Computed values

Crystal, Symmetry, System, Functional, Remark, Result, experiment
NaCl-type InP, -, -1.5% uniaxial strain along [111], LDA, -, lowest optical phonon frequency at Γ (imaginary shown as negative) 178.4 1/cm, -
Cs₂AgI, No. 160, -, MACE-MPA-0 (machine-learned potential), -, VRH shear modulus G 3.37 GPa; E_VRH 8.71 GPa; elastic tensor component C11 9.33 GPa; elastic tensor component C12 4.01 GPa; elastic tensor component C13 5.83 GPa; elastic tensor component C33 15.58 GPa, -
CaSbO₂Cl, No. 11, -2% biaxial strain in the (001) plane, G0W0+BSE, -, E_b^exc of the direct-exciton ground state 0.714 eV; first bright exciton energy E_X 5.228 eV; refractive index n at 589 nm with electron-hole interaction 2.049, -
RhPtO2, R-3m, -, r2SCAN, -, calculated energy band gap 0.00 eV, -
BaRh₂GaAs, No. 107, -0.5% biaxial strain in the (100) plane, r2SCAN, -, V/N 21.2 Å3/atom, -
Na₂CaPbBr₆, No. 146, -, r2SCAN, without LO-TO splitting, maximum zone-center phonon frequency (no LO-TO splitting) 186 1/cm, -
CsLuTe₂, No. 166, -, LMBJ, -, hole eff. mass (directional harmonic avg.) 0.416 m0, -
BaHOBr, P3m1, -, MACE-MPA-0 (machine-learned potential), -, V/N 23.1 Å3/atom, -
ordered BaS₀.₅Se₀.₅, No. 160, -, PET-OMAD-S (machine-learned potential), -, V/N 33.5 Å3/atom, -
TaNbSi, No. 69, -, optB88-vdW, -, DOS near E_F (about ±0.2 eV) 0.673 states/eV per atom, -
KZnP, No. 194, -, HSE06, -, mass density 3.038 g/cm^3; nearest-neighbor distance averaged over all atoms 2.734 Å; unit-cell parameter a 4.091 Å; c-axis length 10.22 Å; mean distance between the potassium site and the 12 closest atoms 3.479 Å, "a = 4.09, c = 10.14 Å (diffraction)"
CaAu₂GaGe, No. 107, -, r2SCAN, -, mass density 9.397 g/cm^3; nearest-neighbor distance averaged over all atoms 2.696 Å; unit-cell parameter a 4.470 Å; c-axis length 10.20 Å; mean distance between the gold site and the 4 closest atoms 2.595 Å, -